According to PW91, GeSi2O6 [No. 21] has a calculated smallest valence-to-conduction band gap at the same k-point of 4.662 eV.

At the optB88-vdW level, delafossite CuRhO2 [No. 166] (uniaxial [1-100] strain of +0.8%) shows a calculated bandgap of 0.75 eV. In experiments on unstrained CuRhO2 (3-layer polytype, R-3m), the band gap is 1.9 eV (powder, absorption edge in diffuse reflectance).

At the LDA level, zinc-blende cadmium oxide shows an average volume per atom of 15.5 A^3/atom. When CdO (Fm-3m) is measured, the volume is 12.94 Å³/atom (diffraction).

At the SevenNet-l3i5 (machine-learned potential) level, α-Sn [Fd-3m] shows an average volume per atom of 36.8 A^3/atom. Experimentally, it has a volume of 34.19 Å³/atom (diffraction).

At the PBE level, Hf2TiVO8 [No. 8] shows a total magnetic moment per atom of 0.08 μ_B/atom.

According to RPBE, TiGe3O6 [No. 123] has an electron effective mass m* of 0.28 m_0.

According to PW91, AlN [F-43m] (-2% biaxial strain in the (111) plane) has an average volume per atom of 10.3 A^3/atom. In experiments on unstrained AlN (P63mc), the volume is 10.43 Å³/atom (diffraction).

According to r2SCAN, ZrW3TiC5 [No. 160] (+1.2% biaxial strain parallel to (0001)) has an electronic DOS in a window of about ±0.2 eV centered on the Fermi energy of 0.395 states/eV per atom.